compound & symmetry & case & functional & remark & calculated smallest direct gap [eV] & experiment \\
\hline
In2GaAlO6 & #8 & +3% biaxial strain in the (001) plane & hybrid DFT (HSE06) & - & 2.881 & - \\
Ge2Sc2Se5 & P-3m1 & - & rev-vdW-DF2 & - & 0.777 & - \\
SiO2 & #46 & -1% uniaxial strain along [100] & HSE06@PBE & - & 7.679 & unstrained SiO2 (P42/mnm): optical gap = 8.75 eV (single crystal, 290 K, optical absorption threshold) \\
NaCl-type CaSe & - & - & GW (G₀W₀@LDA) & - & 4.432 & smallest direct gap = 4.9 eV \\
InGaP2 & #160 & on the lattice of InGaAs2 & HSEsol & - & 0.842 & unstrained Ga0.5In0.5P (CuPt-ordered, R3m): band gap = 1.85 eV (298 K, ordered alloy, smallest gap observed) \\
Ga6P5As & #156 & - & HSE06@PBE & - & 2.094 & - \\
AlN & #225 & at 6 GPa & GW (G₀W₀@PBE) & - & 7.535 & AlN (F-43m): smallest direct gap = 5.93 eV (film, spectroscopic ellipsometry) \\
Mg3CdS4 & #215 & -3% biaxial strain in the (111) plane & PBE0@PBE & - & 4.424 & - \\
WMo3Te8 & #187 & +3% uniaxial strain along [1-100], other dimensions held & HSE06@PBE & - & 1.254 & - \\
tetragonal BaTiO3 & #99 & - & GW (G₀W₀@LDA) & - & 3.672 & smallest direct gap = 3.05 eV (tetragonal, single crystal, 298 K, from k^2 extrapolation, optical absorption edge) \\
CaMgAsBr & Pmm2 & - & PBE+SOC & - & 1.341 & - \\
BaSrTi2O6 & Fm-3m & -0.75% uniaxial strain along [111] & DFT (PBEsol) & - & 1.791 & BaSrTi2O6 (alloy, Pm-3m): smallest direct gap = 3.96 eV (film, optical transmittance) \\
SnGeO4 & #65 & +0.75% shear strain between [010] and [001] & PBE0@PBE & - & 3.071 & - \\
chloromagnesite (MgCl2) & - & +3% biaxial strain in the (0001) plane, other dimensions held & WC & - & 5.112 & unstrained MgCl2 (R-3m): band gap = 9.2 eV \\
PbTe & #194 & - & B3PW91 & doubtful: the gap is so narrow that the bands may be crossed or inverted & 0.052 & PbTe (rocksalt, Fm-3m): smallest direct gap = 0.32 eV (300 K, direct) \\
ZnTe & - & - & DFT (LDA) & - & 1.345 & band gap = 2.3 eV (bulk) \\